{"compound": "CMo2N2Nb", "space_group": "P-6m2", "method": "DFT-LDA", "N(E) within ~0.2 eV of EF [states/eV per atom]": 0.286}
{"compound": "In2N5Sc3", "space_group": "R-3m", "method": "DFT (PBEsol)", "volume per atom [Å^3/atom]": 12}
{"compound": "CN2TaTi2", "space_group": "P3m1", "method": "DFT (PBE)", "volume per atom [Å^3/atom]": 11}
{"compound": "Co5Ir", "space_group": "C2/m", "system": "+1.5% axial strain in the [100] direction", "method": "DFT-LDA", "net magnetic moment μ [μ_B/atom]": 1.2}
{"compound": "HfPtSi", "space_group": "F-43m", "lab value": "HfPtSi (Pnma): volume 15.91 Å³/atom (diffraction)", "method": "PET-MAD-S 1.6+D3(BJ) (machine-learned potential)", "volume per atom [Å^3/atom]": 18}
{"compound": "SnGe3Te4", "space_group": "C2/m", "lab value": "Ge0.75Sn0.25Te (alloy, R3m): longitudinal speed of sound 3 km/s (resonant ultrasound spectroscopy), transverse speed of sound 1.6 km/s (resonant ultrasound spectroscopy); SnGe3Te4 (alloy, R3m): shear modulus 16.5 GPa (resonant ultrasound spectroscopy at room temperature), Young's modulus 42.9 GPa (resonant ultrasound spectroscopy at room temperature), Poisson's ratio 0.29 (resonant ultrasound spectroscopy at room temperature)", "method": "PET-OMAD-S (machine-learned potential)", "Voigt–Reuss–Hill shear modulus [GPa]": 29.89, "E_VRH [GPa]": 73.96, "Poisson's ratio (Voigt–Reuss–Hill average)": 0.237, "isotropic aggregate VP [km/s]": 3.640, "speed of sound (shear waves, polycrystal) [km/s]": 2.137, "elastic-constant Debye temperature TD [K]": 235.5}
{"compound": "SrCeO3 (strontium cerate)", "space_group": "P3m1", "system": "(0001) biaxial strain, ε = -2%", "method": "DFT (PBE)", "ΔE vs. the undeformed cell [meV atom⁻¹]": 9.762, "mean in-plane stress (negative in compression) [GPa]": -4.922}
{"compound": "Br6PbRb2Sn", "space_group": "P4/mmm", "method": "revPBE+D3(BJ)", "E_f [eV atom⁻¹]": -1.4}
{"compound": "CaCl4Zn", "system": "two-dimensional crystal", "method": "HSE06@PBE", "ionisation energy [eV]": 9.0}
{"compound": "BaCaCu2Si2", "space_group": "Pmm2", "method": "DFT (PBEsol)", "N(E) within ~0.2 eV of EF [states/eV per atom]": 0.579}
{"compound": "Ni3Fe", "space_group": "Pmmn", "lab value": "Ni3Fe (Pm-3m): volume 11.14 Å³/atom (diffraction)", "method": "DFT (PBEsol)", "volume per atom [Å^3/atom]": 11}
{"compound": "CuRu4Ta2Ti3", "space_group": "P4mm", "method": "MACE-MPA-0 (machine-learned potential)", "second-order elastic constant C44 [GPa]": 68.17, "Poisson's ratio (Voigt–Reuss–Hill average)": 0.342, "isotropic aggregate VP [km/s]": 5.124, "speed of sound (shear waves, polycrystal) [km/s]": 2.512, "elastic-constant Debye temperature TD [K]": 340.2}